Calculated properties

Within r²SCAN, substitutional Ga on the Al site (GaAl) in AlFeCrW [F-43m] (substituted fraction x = 1/8) (remark: doubtful: the cells may be in different spin or electronic states, so their differences needn't come from the stated change) is found to have a D(E) averaged from about 0.4 eV below to about 0.4 eV above E_F of 0.697 states/eV per atom, a spin polarization near the Fermi level of -65.06 % and a maximum site-projected spin moment of 1.576 μ_B. Within PET-OMAD-S (machine-learned potential), Y₃Se₂ [R-3m] is found to have an average volume per atom of 26 A^3/atom. The (11-20) surface of NiCuSn2 [P-3m1] (8.0 Å film) was studied in HSE06, where its workfunction equals 4.6 eV. Within MS1, InGeGaTe₃(11-20) [P3m1] (8.4-Å-thick slab) (remark: doubtful: it includes the strain energy of another functional's geometry) is found to have a γ_surf of 0.2 J/m². Within LDA, AlCo₂Si₂ [P-3m1] (remark: doubtful: it includes the strain energy of another functional's geometry) is found to have a heat of formation of -0.7 eV per atom. Within LDA, a nanosheet of TiHf₃S₈ [R-3m] (1 monolayer) is found to have an electron affinity (EA) of 5.7 eV. Within PBEsol, neutral He at an interstitial site (Heᵢ) in In₆Zr [Fm-3m] (28-atom supercell) is found to have a D(E) averaged from about 0.4 eV below to about 0.4 eV above E_F of 0.517 states/eV per atom. A neutral vacancy on the O sublattice (VO) in AlTi₂O [P6₃/mmc] (32-atom supercell, referenced to the pure elements) was studied in HSE06 (remark: doubtful: it includes the strain energy of another functional's geometry), where its formation energy E_f equals 5.2 eV. Within HSE06, GaInN₂(100) [Pmc2₁] (8.3-Å-thick slab) is found to have a computed electronic band gap of 1.7 eV. Experiment gives In0.5Ga0.5N (alloy, wurtzite, P63mc) a band gap of 1.75 eV (film, 295 K, optical absorption). Within PBEsol, Mo₄V(001) [C2/m] (5.3-Å-thick slab) is found to have a γ_surf of 3.4 J/m². Substitutional Bi on the Hg site (BiHg) in Zn₃HgTe₄ [Pmn2₁] (substituted fraction x = 1/4) was studied in HSE06, where its substitution energy E_sub equals 1.9 eV. SrRbSb(100) [P4/nmm] (5.6-Å-thick slab) was studied in r²SCAN, where its ionization energy equals 2.4 eV. Within r²SCAN0, ZrBr₂I₂ [C2/c] is found to have a computed electronic band gap of 4.1 eV. Neutral F at an interstitial site (Fᵢ) in ferroelectric NbLiO₃ (40-atom supercell) was studied in TASK, where its total spin moment per cell equals 1 μ_B and its maximum site-projected spin moment equals 0.490 μ_B. Ga₂Co₃Fe(101) [P4/mmm] (5.4-Å-thick slab) was studied in PBEsol+DMFT, where its largest persistent d-electron local moment in the paramagnet equals 2.519 μ_B and its instantaneous d-shell moment (maximum over sites) equals 2.751 μ_B. The (100) surface of YbNi2Ge2 [I4/mmm] (4.0 Å film) was studied in HSE06, where its computed electronic band gap equals 0.0 eV. Measurements on bulk YbNi2Ge2 (I4/mmm) find a band gap of 0 eV (a metal, no gap). Within r²SCAN+SOC, Cl substituting for C in Lu3TlC [Pm-3m] (1 in 8) is found to have a D(E) averaged from about 0.4 eV below to about 0.4 eV above E_F of 0.273 states/eV per atom. ZnBaSi(11-20) [P6₃/mmc] (6.4-Å-thick slab) was studied in PBEsol, where its γ_surf equals 0.9 J/m². Within r²SCAN, Ni₄Ru(110) [I4/m] (11.9-Å-thick slab) is found to have a workfunction of 4.7 eV. Substitutional Pb on the Nb site (PbNb) in monoclinic NbLaO₄ (substituted fraction x = 1/4) was studied in HSE06, where its computed widest gap in the density of states around E_F equals 3.355 eV, its computed HOMO-LUMO gap equals 0.189 eV, its total spin moment per cell equals 1 μ_B and its maximum site-projected spin moment equals 0.296 μ_B. Measurements on undoped NbLaO4 (monoclinic fergusonite, C2/c) find a band gap of 4.35 eV (powder, UV-vis diffuse reflectance). AlWO₄(010) [Cmmm] (13.3-Å-thick slab) was studied in r²SCAN, where its average nearest-neighbor distance equals 1.885 angstrom, its z_max − z_min of the slab's atomic positions equals 12.90 angstrom and its minimum atomic pair distance r_min equals 1.774 angstrom. Within PBEsol, the (100) surface of Sn3O4 [Pbam] (7.3 Å film) is found to have a γ_surf of 0.2 J/m². Substitutional I on the S site (IS) (next to 2 Mo and 1 Ta) in a sheet of MoTaS₂Se₂ (substituted fraction x = 1/12) was studied in PBEsol, where its substitution energy E_sub equals 0.3 eV. A neutral vacancy on the Ce sublattice (VCe) (14-fold site) in Fe₂Ce₅B₆ [R-3m] (52-atom supercell) was studied in r²SCAN (remark: doubtful: this method may have relaxed the cell to another structure than the given one), where its D(E) averaged from about 0.4 eV below to about 0.4 eV above E_F equals 1.090 states/eV per atom.